Simulation summary

trigonal Ca2MnI6 (P-31m, no. 162) by BLYP+SOC => maximum site-projected spin moment 4.315 Bohr magnetons, maximum absolute local orbital moment 0.030 Bohr magnetons
tetragonal RhCo3Al4 (P4/mmm, no. 123), neutral H interstitial (H_{i}), supercell size: 32 atoms by PBEsol => maximum site-projected spin moment 0.212 Bohr magnetons
(100)-oriented tetragonal EuHBr surface (P4/nmm, no. 129), thickness t = 10.1 Å by HSE06 => maximum site-projected spin moment 6.731 Bohr magnetons
Cs4IrO4 (C2/m) by HSE06 (remark: doubtful: the run may have ended in a false, metastable or unconverged electronic or spin state) => maximum site-projected spin moment 0.492 Bohr magnetons
rhombohedral CuNi2GeO6 (R3, no. 146), neutral Ni-site vacancy (V_{Ni}) (site 1 of 2), supercell size: 40 atoms by r2SCAN => maximum site-projected spin moment 1.505 Bohr magnetons
(11-20)-oriented rhombohedral PdNiF6 surface (R-3, no. 148), thickness t = 12.3 Å by PBEsol+U => maximum site-projected spin moment 1.813 Bohr magnetons
monoclinic Na3VF6 (P21/c, no. 14) by BEEF-vdW => maximum site-projected spin moment 1.839 Bohr magnetons
tetragonal MnSn4Se5 (I4, no. 79) by HSE06 => maximum site-projected spin moment 4.512 Bohr magnetons
orthorhombic MnSbSe2Br (Pnma, no. 62) by PBEsol (remark: not the ground state) => maximum site-projected spin moment 4.345 Bohr magnetons
GdOs2Si2 (I4/mmm), (100) surface, 4.1 Å film by PBEsol (remark: doubtful: the result may have an error that comes from the set-up or the analysis) => maximum site-projected spin moment 6.893 Bohr magnetons
Cd11InHg4Zn8S24 (P3m1) by PBEsol (remark: doubtful: the moment doesn't fit the electron count, so bands are partly filled on this k-mesh) => maximum site-projected spin moment 0.069 Bohr magnetons
trigonal SrMnTeO6 (P312, no. 149) by mTASK => maximum site-projected spin moment 3.159 Bohr magnetons
monoclinic CaLaFeSnO6 (Pc, no. 7) by r2SCAN (remark: not the ground state) => maximum site-projected spin moment 4.061 Bohr magnetons
NaFeGe2O6 (C2/c) by LDA (remark: not the ground state) => maximum site-projected spin moment 4.143 Bohr magnetons [experiment: ordered moment = 3.857 μB (for Fe, 1.5 K, neutron powder diffraction)]
monoclinic CuZrBr6 (C2, no. 5) by rVV10 => maximum site-projected spin moment 0.416 Bohr magnetons
monoclinic Gd2ZnO4 (C2/m, no. 12), Ag substituting for Zn (Ag_{Zn}), substitution level 1/4 by PBEsol => maximum site-projected spin moment 6.846 Bohr magnetons
rhombohedral KTbS2 (R-3m, no. 166) by PBEsol => maximum site-projected spin moment 5.865 Bohr magnetons
litharge (PbO), Ru substituting for Pb (Ru_{Pb}), substitution level 1/16 by HSE06 (remark: doubtful: differences from other cells or methods may come from unequal k-meshes, smearings or other settings) => maximum site-projected spin moment 1.385 Bohr magnetons
(110)-oriented triclinic CuV2O6 surface (P-1, no. 2), thickness t = 12.8 Å by HISS => maximum site-projected spin moment 0.796 Bohr magnetons
monoclinic TbHO2 by r2SCAN => maximum site-projected spin moment 5.825 Bohr magnetons [experiment: ordered moment = 8.02 μB (for Tb, at 4.2 K, by neutron diffraction, on a powder)]
cubic CrIr3 (Pm-3m, no. 221) by PBEsol => maximum site-projected spin moment 1.584 Bohr magnetons
orthorhombic Hf2WIrO8 (Cmmm, no. 65) by BLYP (remark: doubtful) => maximum site-projected spin moment 0.148 Bohr magnetons
triclinic Na4NiTeO6 (P-1, no. 2) by r2SCAN+rVV10 => maximum site-projected spin moment 1.664 Bohr magnetons
monoclinic Ga3Al4P6As (Cm, no. 8), neutral Al-site vacancy (V_{Al}) (site 1 of 4), supercell size: 28 atoms by PBEsol+D3 => maximum site-projected spin moment 0.326 Bohr magnetons
Ba3MnSn2O9 (P-3m1) by PBEsol+U => maximum site-projected spin moment 3.031 Bohr magnetons
(100)-oriented tetragonal Fe5Co3 surface (I4/mmm, no. 139), thickness t = 9.9 Å by HISS => maximum site-projected spin moment 3.288 Bohr magnetons
tetragonal AgCuHgSnTe4 (I-4, no. 82), neutral Sn-site vacancy (V_{Sn}), supercell size: 32 atoms by HSEsol => maximum site-projected spin moment 0.225 Bohr magnetons
tetradymite-type Sb2SeTe2, Ti substituting for Sb (Ti_{Sb}), substitution level 1/14 by mTASK => maximum site-projected spin moment 1.147 Bohr magnetons
rhombohedral NaLa2TaO6 (R3, no. 146), neutral La-site vacancy (V_{La}) (site 1 of 2), supercell size: 30 atoms by LDA (remark: doubtful: the cell, or its vacuum, may be too small for this result) => maximum site-projected spin moment 0.810 Bohr magnetons
rhombohedral Mg3MoO6 (R-3, no. 148), neutral Mg self-interstitial (Mg_{i}), supercell size: 40 atoms by r2SCAN (remark: doubtful: differences from other cells or methods may come from unequal k-meshes, smearings or other settings) => maximum site-projected spin moment 0.559 Bohr magnetons
trigonal CoPd (P3m1, no. 156) by HSE06 => maximum site-projected spin moment 2.351 Bohr magnetons [experiment: CoPd (alloy, Fm-3m): ordered moment = 2 μB (for Co, neutron diffuse scattering)]
β-Al2TiO5 (Cmcm, no. 63), Ru substituting for Ti (Ru_{Ti}), dopant: Ru, 16.7% by HSE06 (remark: doubtful: two programs disagree under PBEsol) => maximum site-projected spin moment 1.287 Bohr magnetons